magnesium yttrium nickel silicide (MgYNi2Si2) [#164]; r²SCAN; density of states within about 0.2 eV of the Fermi energy 0.469 states/eV per atom; intraband plasma frequency ω_p (isotropic average) 5.277 eV; ħω_p,ab 5.860 eV; Drude plasma energy ħω_p along the c axis 3.854 eV; ρ × λ (directional average) 10.82 10⁻¹⁶ Ω m²; resistivity–mean free path product in the basal plane 8.969 10⁻¹⁶ Ω m²
yttrium tungsten oxide (YWO4) [#65]; LAK; density of states within about 0.2 eV of the Fermi energy 0.409 states/eV per atom
Mg6Al2N [Fm-3m], on the lattice of Mg6In2N; PBEsol; density of states within about 0.2 eV of the Fermi energy 0.458 states/eV per atom
PtCuAl2 [Fm-3m]; r²SCAN; density of states within about 0.2 eV of the Fermi energy 0.205 states/eV per atom; mean carrier speed at the Fermi energy 11.93 10⁵ m/s; isotropic shear modulus μ (Hill approximation) 45.19 GPa; Young's modulus (Voigt–Reuss–Hill average) 124.7 GPa; elastic stiffness coefficient c11 187.4 GPa; elastic stiffness coefficient c12 165.6 GPa
MgScIrPb intermetallic [#216]; LDA; density of states within about 0.2 eV of the Fermi energy 0.134 states/eV per atom
lanthanum platinum phosphide (LaPtP) [#187]; TPSS; density of states within about 0.2 eV of the Fermi energy 0.404 states/eV per atom; mean carrier speed at the Fermi energy 3.412 10⁵ m/s
NbTaMo4 [Cmmm], +3% shear strain between [100] and [001]; r²SCAN; density of states within about 0.2 eV of the Fermi energy 0.412 states/eV per atom; ΔE vs. the undeformed cell 7.119 meV per atom; shear stress 4.632 GPa
La2Ru2Zn intermetallic [#71]; vdW-DF-cx; density of states within about 0.2 eV of the Fermi energy 0.633 states/eV per atom
Pd5In intermetallic [#189]; HISS; density of states within about 0.2 eV of the Fermi energy 0.359 states/eV per atom
NbRu3 intermetallic [#194]; MS0; density of states within about 0.2 eV of the Fermi energy 1.350 states/eV per atom
Ti2Sn [I4/mmm], +3.6% shear strain between [001] and [100]; HSE06; density of states within about 0.2 eV of the Fermi energy 0.753 states/eV per atom; mean carrier speed at the Fermi energy 2.263 10⁵ m/s; ΔE vs. the undeformed cell 6.605 meV per atom; shear stress 3.308 GPa
CGe3NbSi3 [#160]; optB86b-vdW; density of states within about 0.2 eV of the Fermi energy 0.409 states/eV per atom
LaIrSb2 [P4/nmm]; LDA; density of states within about 0.2 eV of the Fermi energy 0.600 states/eV per atom
NbZn2Si [P4/mmm]; HSE06; density of states within about 0.2 eV of the Fermi energy 0.450 states/eV per atom; mean carrier speed at the Fermi energy 6.010 10⁵ m/s
barium iridium telluride (BaIrTe) [#187]; r²SCAN; density of states within about 0.2 eV of the Fermi energy 0.814 states/eV per atom; intraband plasma frequency ω_p (isotropic average) 3.990 eV; ħω_p,ab 4.811 eV; Drude plasma energy ħω_p along the c axis 1.215 eV; ρ × λ (directional average) 17.08 10⁻¹⁶ Ω m²; resistivity–mean free path product in the basal plane 12.31 10⁻¹⁶ Ω m²
Hf3TaPd2 intermetallic [#99], same cell size and shape as Hf3ZrPd2; r2SCAN+rVV10; density of states within about 0.2 eV of the Fermi energy 0.639 states/eV per atom
niobium ditelluride (NbTe2) [#160]; HSE06+D3(BJ); density of states within about 0.2 eV of the Fermi energy 0.652 states/eV per atom; mean carrier speed at the Fermi energy 3.615 10⁵ m/s
C2N2Nb3Ti [#123]; HSE06; density of states within about 0.2 eV of the Fermi energy 0.349 states/eV per atom
C38-type manganese aluminum germanide, under biaxial strain of +2% in the (110) plane, other dimensions fixed; rev-vdW-DF2; density of states within about 0.2 eV of the Fermi energy 0.602 states/eV per atom; near-E_F spin polarization -18.56 %; largest single-site spin moment (m_max) 2.004 μ_B; ΔE vs. the undeformed cell 10.37 meV per atom; mean in-plane stress σ_∥ (positive = tensile) 5.280 GPa; vs measured: unstrained MnAlGe (P4/nmm): ordered moment = 1.4 μB (powder, for Mn, neutron diffraction)
Ba2FeLi intermetallic [#160]; MVS (remark: not the ground state); density of states within about 0.2 eV of the Fermi energy 1.108 states/eV per atom; mean carrier speed at the Fermi energy 2.086 10⁵ m/s; near-E_F spin polarization -35.74 %; largest single-site spin moment (m_max) 3.294 μ_B
AuCuGa4 [P4/mmm]; HSE06; density of states within about 0.2 eV of the Fermi energy 0.257 states/eV per atom
HfPdAgAl intermetallic [#216], P = 10 GPa; HISS+SOC; density of states within about 0.2 eV of the Fermi energy 0.267 states/eV per atom; mean carrier speed at the Fermi energy 6.782 10⁵ m/s
molybdenum platinum sulfide (MoPt2S6) [#12]; PBEsol; density of states within about 0.2 eV of the Fermi energy 0.332 states/eV per atom; near-E_F spin polarization 58.75 %; largest single-site spin moment (m_max) 1.565 μ_B
iridium nickel silicide (IrNiSi2) [#25]; PBEsol; density of states within about 0.2 eV of the Fermi energy 0.284 states/eV per atom; mean carrier speed at the Fermi energy 5.452 10⁵ m/s; isotropic shear modulus μ (Hill approximation) 101.0 GPa; Young's modulus (Voigt–Reuss–Hill average) 262.9 GPa; intraband plasma frequency ω_p (isotropic average) 4.715 eV; ρ × λ (directional average) 14.68 10⁻¹⁶ Ω m²
ZrPd3Au2 intermetallic [#65], -2% biaxial strain parallel to (001); OFR2; density of states within about 0.2 eV of the Fermi energy 0.365 states/eV per atom; ΔE vs. the undeformed cell 9.262 meV per atom; mean in-plane stress σ_∥ (positive = tensile) -4.819 GPa
CaPdGa2Pb intermetallic [#107]; PBEsol; density of states within about 0.2 eV of the Fermi energy 0.345 states/eV per atom
AsCa2Cu2P [#187], +0.8% uniaxial deformation along [1-100]; PBEsol; density of states within about 0.2 eV of the Fermi energy 0.157 states/eV per atom; ΔE vs. the undeformed cell 0.609 meV per atom; axial stress under uniaxial loading (tensile positive) 1.317 GPa
HfIrSn intermetallic [#216]; LAK; density of states within about 0.2 eV of the Fermi energy 1.185 states/eV per atom; mean carrier speed at the Fermi energy 2.878 10⁵ m/s
tantalum tungsten molybdenum phosphide (TaWMo2P4) [#25]; vdW-DF-cx; density of states within about 0.2 eV of the Fermi energy 0.443 states/eV per atom
tin lead silicide (Sn2Pb3Si3) [#160]; revTPSS; density of states within about 0.2 eV of the Fermi energy 0.430 states/eV per atom
Ti2W intermetallic [#139], +3% biaxial strain parallel to (001); vdW-DF2; density of states within about 0.2 eV of the Fermi energy 1.953 states/eV per atom; mean carrier speed at the Fermi energy 2.317 10⁵ m/s; ΔE vs. the undeformed cell 12.07 meV per atom; mean in-plane stress σ_∥ (positive = tensile) 3.132 GPa
C4Mo2SiZr [#156], under biaxial strain of +1% in the (10-10) plane, other dimensions fixed; r²SCAN; density of states within about 0.2 eV of the Fermi energy 0.330 states/eV per atom; ΔE vs. the undeformed cell 3.363 meV per atom; mean in-plane stress σ_∥ (positive = tensile) 4.105 GPa